Simulation summary

Q: What does HSE06 give for CaPbTi2O6 (R3)?
A: The calculated direct band gap is 3.67 eV.

Q: What does r2SCAN give for orthorhombic thallous fluoride (Pbcm)?
A: The calculated direct band gap is 3.57 eV.

Task: estimate the HSE06 result for Ra3Ba2Zr3O11 (P4/mmm).
Answer: calculated direct band gap 4.72 eV

Q: What does HSE06 give for AlAcF6 (R-3m)?
A: The calculated direct band gap is 9.95 eV.

Q: What does r2SCAN give for Be3P2 (beryllium phosphide) (P42/nmc)?
A: The calculated direct band gap is 1.13 eV.

Q: What does HSE06 give for K2AgVSe4 (Fddd)?
A: The calculated direct band gap is 2.00 eV.

Task: estimate the HSE06 result for ordered Cs0.5Li0.5ScS2 (R-3m).
Answer: calculated direct band gap 3.49 eV

Q: What does HSE06 give for Cs2ThTeO6 (Fm-3m)?
A: The calculated direct band gap is 4.45 eV.

Q: What does HSE06 give for LaYS3 (lanthanum yttrium sulfide) (Pnma)?
A: The calculated direct band gap is 1.60 eV.
Experiment gives LaYS3 (P21/m) a band gap of 2.0 eV (at an unstated temperature).

Task: estimate the r2SCAN+rVV10 result for Zr2(CN2)N2 (P-3m1).
Answer: calculated direct band gap 2.61 eV

Task: estimate the r2SCAN result for Ag2TiO3 (silver titanate) (Fddd).
Answer: calculated direct band gap 1.46 eV

Q: What does HSE06 give for NaCrO2 (sodium chromite) (I-4)?
A: The calculated direct band gap is 2.58 eV.